Calculated properties

[DFT (PBEsol)] Ga4AlInAs2Sb4 [No. 5]: mean atomic volume = 28 Å3/atom
[AM05] Ti2Al3Ag3 [No. 6] (remark: doubtful: the cells may differ in a second way, such as a distortion that only some of them made, so their differences needn't come from the stated change): mean atomic volume = 16 Å3/atom
[PET-MAD-S 1.6 (machine-learned potential)] LaIn [Imma]: mean atomic volume = 30 Å3/atom
[HSE06 hybrid DFT] Ga5N3Sb2 [No. 160]: mean atomic volume = 17 Å3/atom
[r2SCAN meta-GGA] SrMg4 [No. 69]: mean atomic volume = 30 Å3/atom [measured: SrMg4 (P63/mmc): volume 30.15 Å³/atom (diffraction)]
[PET-OMAD-S (machine-learned potential)] Hf4In [Immm]: mean atomic volume = 22 Å3/atom
[DFT (PBEsol)] FePdAl2 [No. 123]: mean atomic volume = 13 Å3/atom
[rVV10] SbSeBr [No. 36]: mean atomic volume = 31 Å3/atom
[DFT (PBEsol)] Zr2CN [No. 166]: mean atomic volume = 12 Å3/atom
[DFT (PBEsol)] Li2GaBS4 [I-4]: mean atomic volume = 17 Å3/atom
[PET-OMat-S+D3(BJ) (machine-learned potential)] In3Al2P2As3 [R3m], +1% biaxial strain in the (0001) plane: mean atomic volume = 25 Å3/atom
[MACE-MPA-0 (machine-learned potential)] Cs2ScAlTe4 [No. 5], +2% (001) biaxial strain: mean atomic volume = 46 Å3/atom